DFT results

| compound | symmetry | system | expt. | functional | result |
|---|---|---|---|---|---|
| TiPdSi2(100) | Pmn21, no. 31 | thickness t = 5.9 Å | - | DFT (PBEsol) | density of states within about 0.2 eV of the Fermi energy 0.649 states/eV per atom |
| Janus PtSSe | - | two-dimensional (2D) nanosheet, 3-layer-thick film | - | PBE+D3(BJ) | vacuum work function 5.6 eV |
| PtPdSe4 | P2/m | - | - | DFT-LDA | density of states within about 0.4 eV of the Fermi energy 0.355 states/eV per atom |
| HfGe2SiO8 | Cmmm, no. 65 | nitrogen dopant on an oxygen site (next to 2 Ge and 1 Hf), x_N = 12.5% | - | DFT (PBEsol) | calculated largest energy gap near the Fermi level 2.020 eV; calculated highest occupied to lowest unoccupied eigenvalue gap 0.080 eV |
| Fe2Co5 | C2/m, no. 12 | - | - | DFT (PBEsol) | enthalpy of formation 0.0 eV/atom |
| Ca3Ga8 | C2/m, no. 12 | tin dopant on a gallium site (site 2 of 4), on 1 of 24 sublattice sites | - | DFT (PBEsol) | density of states within about 0.4 eV of the Fermi energy 0.320 states/eV per atom |
| ordered In0.75Ga0.25P0.5As0.5 | Fmm2, no. 42 | - | - | DFT (PBE) | transverse sound velocity v_t of the polycrystalline aggregate 2.510 km s⁻¹; Debye characteristic temperature from elastic data 279.1 K |
| IrRhAl2(110) | P4/mmm, no. 123 | thickness t = 8.4 Å | - | PET-MAD-S 1.6 (machine-learned potential) | γ_surf 2.2 J m⁻² |
| rock-salt AgCl(001) | Fm-3m, no. 225 | thickness t = 11.2 Å | AgCl (Fm-3m): ionisation energy = 7.55 eV (UPS) | r2SCAN meta-GGA | ionization potential 5.8 eV |
| Sc2InN3 | I4/mmm, no. 139 | neutral indium on the scandium site, 30-atom cell, chemical potentials of the pure elements | - | DFT (PBE) | E_f 4.5 eV |
| galena (PbS) | - | - | volume = 25.91 Å³/atom (150 K, diffraction) | DFT (PBE) | V/N 27 Å^3/atom |
| Mg4Ag5Cd | P4/mmm | (110) surface, 4.8 Å film | - | DFT (PBE) | density of states within about 0.2 eV of the Fermi energy 0.462 states/eV per atom |